Computed values

monoclinic Hf4NbMoC6 [#12] by HISS → calculated electronic band gap 0.00 eV
cubic perovskite CsMgCl3, at 4 GPa by HSE06 → calculated electronic band gap 6.00 eV; vs experimental value: CsMgCl3 (P63/mmc) at ambient pressure: band gap 8.5 eV